First-principles data

Al2NP in R3m (+3% biaxial strain in the (0001) plane) was studied in DFT-HSE06, where its calculated smallest direct gap equals 0.403 eV.
cubic Sn2Bi2O7 (+2% [001] uniaxial strain, lateral dimensions fixed) was studied in DFT-PBE, where its calculated smallest direct gap equals 2.832 eV.
Within DFT-PBE, magnesium niobium oxide (MgNb2O6) in P2_1/c, no. 14 is found to have a calculated smallest direct gap of 3.351 eV. As measured, MgNb2O6 (Pbcn) has an optical gap of 4.2 eV (single crystal, 15 K, optical absorption edge).
Within DFT-PBEsol, scandium gallium oxide (ScGaO3) in P6_3/mmc, no. 194 (+2% [0001] uniaxial strain, lateral dimensions fixed) is found to have a calculated smallest direct gap of 2.792 eV.
GeSiO4 in Cmmm, no. 65 (+2.4% [001] uniaxial strain, lateral dimensions fixed) was studied in DFT (LDA), where its calculated smallest direct gap equals 2.427 eV.
Within PBE0, mercury zinc oxide (HgZnO2) in P3m1, no. 156 is found to have a calculated smallest direct gap of 0.642 eV.
Within DFT-PBE, LiKH2Te2 in Pm, no. 6 is found to have a calculated smallest direct gap of 2.313 eV.
scandium gallium nitride (Sc2GaN3) in P-3m1, no. 164 (in the unit cell of Sc2AlN3) was studied in DFT-HSE06, where its calculated smallest direct gap equals 3.146 eV.
Within DFT-HSE06, an ultrathin sheet of TaOBrI is found to have a calculated smallest direct gap of 1.981 eV.
Within DFT-HSE06, Bi4Ba8OH2 in I4/mmm, no. 139 is found to have a calculated smallest direct gap of 1.019 eV.
chalcopyrite CdGeP2 (+1.5% [100] uniaxial strain, lateral dimensions fixed) was studied in HSE06@PBE, where its calculated smallest direct gap equals 1.432 eV. Experiment gives unstrained CdGeP2 (chalcopyrite, I-42d) a band gap of 1.72 eV (298 K, direct).
PbHfO2S in P4/mmm (at 2.5 GPa) was studied in HSE06@PBE, where its calculated smallest direct gap equals 1.963 eV.